DFT results

| Crystal | Space group | Case | Functional | Remark | Result | experiment |
|---|---|---|---|---|---|---|
| AlB4N5 | Cm, #8 | at p = 8 GPa | GFN1-xTB (tight binding) | - | calculated E_g^dir 1.515 eV | - |
| SnTiBa2O6 | P4/mmm, #123 | ε_biax = -2.4% in the (100) plane, all other strains zero | PET-MAD-S 1.6 (machine-learned potential) | - | energy difference ΔE with respect to the unstrained lattice 20.74 meV per atom; average in-plane stress (σ_xx + σ_yy)/2 (tensile > 0) -10.98 GPa | - |
| YGa2AlN4 | Pm | - | DFT (PBE) | - | lowest optical phonon frequency at Γ (imaginary shown as negative) 118.9 1/cm | - |
| Sn3SSeTe | I4mm, #107 | - | RPBE | - | calculated E_g^dir 0.500 eV | - |
| Co6TiMgC2 | P4/mmm, #123 | -2% [100] uniaxial strain | DFT (PBEsol) | doubtful | energy difference ΔE with respect to the unstrained lattice 5.368 meV per atom | - |
| PtZrS4 | C2/m, #12 | +0.8% [001] uniaxial strain | PBE0@PBE | - | calculated bandgap energy 1.8 eV | - |
| rutile-type ZrO2 | - | (001) plane strained biaxially by +3.6% | PET-MAD-S 1.6 (machine-learned potential) | - | energy difference ΔE with respect to the unstrained lattice 31.86 meV per atom; average in-plane stress (σ_xx + σ_yy)/2 (tensile > 0) 10.57 GPa | - |
| Ga2Na | I4/mmm, #139 | - | DFT (PBEsol) | - | B_0 37 GPa | - |
| PbLiN | P4_2/mmc, #131 | at p = 4.5 GPa | PET-MAD-S 1.6 (machine-learned potential) | - | lowest optical phonon frequency at Γ (imaginary shown as negative) -171.8 1/cm | - |
| BiTeCl | P6_3mc, #186 | - | rVV10 | - | CBM effective mass 0.20 m₀ | BiTeCl (P63mc): electron mass 0.191 m_e (doped, in the basal plane, Shubnikov-de Haas oscillations) |
| Ni3La | R-3m, #166 | (0001) plane strained biaxially by +1% | DFT (PBEsol) | - | a-axis lattice constant 5.016 Å; length of lattice vector c 24.42 Å; density 8.847 g/cm3; mean NN distance 2.556 Å; minimum first-shell distance around La 2.876 Å; longest La bond length in the first coordination shell 3.383 Å | unstrained Ni3La (R-3m): a = 5.086, c = 25.01 Å (diffraction) |
| AlGa2ScN4 | Pm, #6 | - | DFT (PBE) | - | density 4.566 g/cm3; mean NN distance 1.948 Å; a-axis lattice constant 5.195 Å; cell parameter along the b axis 3.268 Å; length of lattice vector c 5.728 Å; lattice angle β of the conventional cell 90.33 degrees | - |